* Al2AsSb (P-4m2): PET-OMat-S (machine-learned potential) formation energy -0.28 eV per atom
* Hf2Ti3B2C3 (Cm), -0.5% isotropic strain within the (010) plane: PET-OMat-S (machine-learned potential) volume 11.7 Å³ per atom
* MgNd (P4/mmm), -1% isotropic strain within the (001) plane: PBEsol (remark: doubtful: the cell may not be fully relaxed) volume 28.6 Å³ per atom [experimental value: unstrained MgNd (Pm-3m): volume 29.23 Å³/atom (diffraction)]
* Ta2W3MoN6 (P3m1), +3% biaxial strain in the (11-20) plane: PBE volume 12.6 Å³ per atom
* MoSTe, nanosheet, uniaxial strain ε_xx = +2%, x ∥ shortest lattice vector: PBEsol calculated smallest direct gap 1.421 eV
* MoP2 (C2/m): PBEsol mean distance from the Mo site to its 8 nearest neighbours 2.509 Å
* cubic SrTiO3 (Pm-3m): PBE0 calculated smallest direct gap 4.367 eV [experimental value: smallest direct gap 3.74 eV (photoelectrolysis quantum efficiency)]
* W2MoO9 (Cmmm), +3.6% isotropic strain within the (001) plane: PBE lattice constant a 7.728 Å, lattice constant b 13.36 Å, lattice constant c 3.814 Å, density 5.127 g/cm³, mean distance to the nearest neighbour 1.940 Å, shortest distance from O to its first shell of neighbours 1.907 Å
* TaVS5 (Pm), under 1.5 GPa: PBEsol lattice constant a 4.562 Å, lattice constant b 4.084 Å, lattice constant c 7.300 Å, density 4.792 g/cm³, mean distance to the nearest neighbour 2.276 Å, shortest distance from S to its first shell of neighbours 2.198 Å
* HfZrS4 (P2/m), +1% isotropic strain within the (100) plane: PBE+D3(BJ) (remark: without LO-TO splitting) highest zone-center phonon frequency 322 cm⁻¹
* wurtzite BP, -0.5% isotropic strain within the (0001) plane: SCAN lowest optical phonon at the zone centre (negative if imaginary) 243.5 cm⁻¹
* CaAl2ZrO6 (R32), at 3 GPa: WC hole mass (harmonic mean over directions) 0.966 m_e
* YSc5In2N8 (R3m), +4.5% strain along the [11-20] axis, no transverse cell relaxation: r2SCAN hole mass (harmonic mean over directions) 0.642 m_e, uniaxial stress, positive in tension 15.49 GPa
* Pb2F3Cl (R3m): SevenNet-0 (machine-learned potential) shear modulus (Hill average) 13.16 GPa, Young's modulus (Hill average) 35.13 GPa, elastic constant C11 60.14 GPa, elastic constant C12 27.82 GPa, elastic constant C13 23.27 GPa, elastic constant C33 51.24 GPa
* PbSnZnSe3 (P3m1): LDA (remark: doubtful) density of states within about 0.2 eV of the Fermi level 0.047 states/eV per atom
* TaNbMoP3 (Amm2), +1% uniaxial strain along [100]: PBEsol density of states within about 0.4 eV of the Fermi level 0.353 states/eV per atom, energy relative to the unstrained cell 1.428 meV/atom, uniaxial stress, positive in tension 3.055 GPa